First-principles data

- ordered Si0.5Ge0.5 (P2_1/m, No. 11), -2.4% biaxial strain in the (001) plane: Tersoff (force field) (remark: without LO-TO splitting) maximum zone-center phonon frequency (no LO-TO splitting) 539 cm⁻¹ [experiment: Si0.5Ge0.5 (diamond-type random alloy, Fd-3m): highest zone-centre phonon 490 cm⁻¹ (film, 300 K, Raman scattering)]
- D022 Ga3Nb: MS2 (remark: doubtful: it includes the strain energy of another functional's geometry) formation enthalpy -0.42 eV/atom
- GdNdPb9 (Pmmn): PBE+U formation enthalpy -0.10 eV/atom
- Ag3CuNi2Sn2 (Pm, No. 6), +4.5% shear strain between [100] and [010]: DFT-PBEsol mean nearest-neighbour distance 2.670 angstrom, minimum distance from Cu to its nearest neighbors 2.635 angstrom, maximum first-shell bond length around copper 3.017 angstrom
- ordered In0.25Ga0.25Al0.5N (P3m1, No. 156), +1% uniaxial strain along [0001]: DFT-PBE frequency of the lowest Γ-point optical mode (negative values denote imaginary frequencies) 82.96 cm⁻¹
- Cs3F7Ni2 (I4/mmm, No. 139): DFT (r2SCAN) magnetic moment 0.00 Bohr magnetons per atom
- CoFe2Mn (Immm, No. 71): MACE-MPA-0 (machine-learned potential) formation enthalpy 0.02 eV/atom
- ordered Ga0.75Al0.25N (P3m1, No. 156), +2.4% biaxial strain in the (10-10) plane: PET-OMat-S (machine-learned potential) volume 11.9 Å³ per atom